Calculated properties

Pt3Ag5 (P4/mmm) by r2SCAN+SOC → DOS near E_F (about ±0.4 eV) 0.660 states/eV per atom
BaSn2Ge2 (#139), Ca on the Ba site (Ca_Ba), 1 out of 5 by HSE06 → DOS near E_F (about ±0.4 eV) 0.339 states/eV per atom
In2SSe2 (#12), ultrathin sheet, 2-layer-thick film by HSE06+D3(BJ) → theoretical bandgap 2.2 eV
NbMo3S7Se (#6) by GFN1-xTB (tight binding) → DOS near E_F (about ±0.4 eV) 0.407 states/eV per atom
Nb5Mo4(110) surface (#139), 6.8 Å thick layer by PBEsol (remark: doubtful) → DOS near E_F (about ±0.2 eV) 1.148 states/eV per atom
SrReO3 (#12), Nb on the Re site (Nb_Re), 1 out of 6 by PBEsol → theoretical widest gap in the density of states around E_F 0.279 eV, theoretical E_LUMO − E_HOMO 0.279 eV
Ca2In3 (Fdd2) by PBEsol → DOS near E_F (about ±0.2 eV) 0.470 states/eV per atom, shear modulus (VRH average) 23.70 GPa, Young's modulus E in the Hill approximation 59.46 GPa, polycrystalline Poisson's ratio ν (Hill average) 0.254, longitudinal acoustic velocity (polycrystalline average) 3.736 km s⁻¹, S-wave velocity of the polycrystalline material 2.145 km s⁻¹
C11b Cr2Al, Ir on the Al site (Ir_Al), 1 out of 9 by r2SCAN-L → DOS near E_F (about ±0.4 eV) 0.843 states/eV per atom
BiSe2 (C2/m), sheet, 2 layers by rVV10 → energy of cleavage 0.6 J/m²
magnesium sesquicarbide (Mg2C3) (#12), (100)-oriented surface, 4.7 Å thick layer by PBEsol → surface energy γ 1.4 J/m²
FeSi-type PtAl, Ir on the Pt site (Ir_Pt), 1 out of 16 by r2SCAN → DOS near E_F (about ±0.4 eV) 0.276 states/eV per atom
FrYO2 (P63/mmc), (11-20) surface, 5.3 Å film by PBEsol → valence band maximum below the vacuum level 2.8 eV
Pt2GeBi (#57) by HSE12 → theoretical bandgap 0.0 eV
ZnNbF6 (#149), neutral F interstitial (F_i), relative to the pure elements, supercell of 24 atoms by r2SCAN+SOC (remark: doubtful: it includes the strain energy of another functional's geometry) → ΔE_f -3.8 eV
Rh4Ni2In2BC (I4/mmm) by HSE03 (remark: doubtful: the average over energy may be far from the value at the Fermi level itself, and can even change the other way) → DOS near E_F (about ±0.4 eV) 0.305 states/eV per atom
MnZn3Te4 (#111) by mBEEF → maximum atom-resolved spin moment 4.344 Bohr magnetons
WSSe (#51), ultrathin sheet, 2-layer-thick film by r2SCAN → valence band maximum below the vacuum level 5.3 eV
La4Te7 (Cmm2), I substituting for Te (5-fold site), 1 in 21 by r2SCAN+D3(BJ)-ATM → DOS near E_F (about ±0.4 eV) 0.169 states/eV per atom
AgBSe2, (110)-oriented film, thickness ≈ 8 Å, indices referred to the ordered cell, Te substituted for the outermost Se by sX-LDA → theoretical bandgap 1.9 eV
Ca6Sb5P (#157) by PET-OMat-S (machine-learned potential) → mean atomic volume 32 Å3/atom
Ir2Pt (#139) by HSEsol+SOC → theoretical bandgap 0.0 eV
Sc2AuGa3 (#156) by PET-OMAD-S (machine-learned potential) → ΔH_f -0.7 eV/atom
Cu2In2SeS3 (C2) by r2SCAN+D3(BJ) → theoretical bandgap 0.3 eV [measured: CuInSe0.5S1.5 (alloy, I-42d): band gap = 1.33 eV (film, 295 K, optical transmission)]
Ba3Sn8Bi (#156) by HISS → DOS near E_F (about ±0.4 eV) 0.393 states/eV per atom
Mg3Y3CuGe2(10-10) surface (#189), 6.2 Å thick layer by HSE06 → theoretical bandgap 0.0 eV
Ga6As5Sb (Pmm2), neutral As vacancy (site 2 of 3), 24-atom cell by r2SCAN → average outward displacement of the defect's nearest neighbors -0.223 Å, largest displacement of a host atom 0.629 Å
TaMoSiC3 (P3m1), Ge substituting for C (next to 3 Mo and 1 Ta), 1 in 12 by LDA (remark: doubtful: the average over energy may be far from the value at the Fermi level itself, and can even change the other way) → DOS near E_F (about ±0.4 eV) 0.338 states/eV per atom
molybdenum diarsenide (MoAs2) (#12), (110)-oriented surface, 12.1 Å thick layer by PBEsol → vacuum work function 4.8 eV
Pt5In (#189) by HSE06 → DOS near E_F (about ±0.4 eV) 0.753 states/eV per atom
Ti2Ni2GeSi (#26) by LDA (remark: doubtful: it includes the strain energy of another functional's geometry) → ΔH_f -0.8 eV/atom
FeCoPd2 (#139) by TASK → DOS near E_F (about ±0.2 eV) 0.587 states/eV per atom, average band velocity magnitude at E_F 4.340 10⁵ m/s, near-E_F spin polarization -61.41 %, maximum atom-resolved spin moment 3.380 Bohr magnetons
La2AuZnSi2 (P-6m2) by r2SCAN → lattice parameter a 4.278 Å, cell length c 8.771 Å